- La3Pd2 (I4/mmm): DFT-r2SCAN (remark: doubtful: it relaxed to a cell whose proportions differ from the given one's by over 8%) atomic volume 28.0 Å^3/atom
- CuAgGa2Se4 (Fmm2): DFT-r2SCAN atomic volume 23.3 Å^3/atom
- ZrNbMn4 (F-43m), spins up-up-down-down: GAM (remark: doubtful) atomic volume 16.0 Å^3/atom
- La2VNiO6 (R-3), -0.5% biaxial strain in the (0001) plane: DFT-PBEsol (remark: not the ground state) atomic volume 11.5 Å^3/atom
- CuGa2PS2 (I-4m2), under uniaxial strain of +4.5% in the [001] direction: DFT-r2SCAN atomic volume 19.5 Å^3/atom
- ordered Pb3Zn2Se2Te0.5S2.5 (Pm): DFT-r2SCAN atomic volume 26.4 Å^3/atom
- FeSb2O6 (P42/mnm): DFT-PBEsol atomic volume 11.6 Å^3/atom
- NaLiZnSe2 (P3m1): SevenNet-0+D3(BJ) (machine-learned potential) atomic volume 20.2 Å^3/atom
- C18H12N6NiS4 (P-1), at 1 GPa: r2SCAN+D3(BJ) atomic volume 11.6 Å^3/atom; vs experimental value: C18H12N6NiS4 (P-1) at ambient pressure: volume = 12.39 Å³/atom (15 K, diffraction)
- MgSnF6 (P312): WC atomic volume 12.7 Å^3/atom
- NaLiHfF6 (P312): WC atomic volume 12.6 Å^3/atom
- Ca2LuPt7P3 (I-4m2): SG4 atomic volume 17.0 Å^3/atom
- IrCu4Ag (P3m1): SevenNet-l3i5 (machine-learned potential) atomic volume 13.5 Å^3/atom
- MnGa2Al6 (P-62m), under uniaxial strain of +1% in the [0001] direction: DFT-HSE06 atomic volume 15.6 Å^3/atom
- Ta2VCo3 (P63/mmc): DFT-PBEsol atomic volume 12.8 Å^3/atom
- Sc3Co2Ga (P4/mmm), collinear AFM, moments changing sign from one (100) plane to the next: BEEF-vdW atomic volume 16.5 Å^3/atom